Simulation summary

Crystal; Symmetry; System; Method; Computed band gap [eV]; experimental value
bismuth selenide (Bi2Se3); -; sheet; HSE; 1.5; -
yttrium scandium gallium nitride (YScGaN3); P3m1, #156; -1.2% biaxial strain in the (0001) plane; HSE; 1.8; -
ordered Cd0.25Zn0.75O; Pm, #6; -; PBE+D3; 0.3; Cd0.25Zn0.75O (alloy, P63mc): band gap 2.46 eV (film, near-band-edge luminescence)
Na-Mn-Bi compound NaMnBi; P4/nmm, #129; -; HSE; 1.1; -
ordered Ga0.5Al0.5N; Pmn21, #31; +1.6% biaxial strain in the (001) plane; GW (G0W0@PBE); 3.9; -
BeCdNF; P3m1, #156; at 5 GPa; GGA-PBE; 0.0; -
TlInS2-III; P63/mmc, #194; +2% biaxial strain in the (11-20) plane, other dimensions held; PW91; 0.4; unstrained TlInS2 (C2/c): band gap 2.2 eV (indirect)
wurtzite InP; -; -; GW (G0W0@PBE); 1.1; InP (P63mc): band gap 1.42 eV (nanostructure, 300 K, photoluminescence)
Mn-Fe-Ni compound MnFe2Ni3; C2/m, #12; -1% uniaxial strain along [100]; GGA-PBEsol; 0.0; -
Zn3S2Se; Cm, #8; -1.6% uniaxial strain along [100]; HSE06@PBE; 2.9; -
TiW2TaSi4; Pmm2; -; MS2; 0.0; -
SrZnSn2O6; R3; -; PW91+U; 1.7; -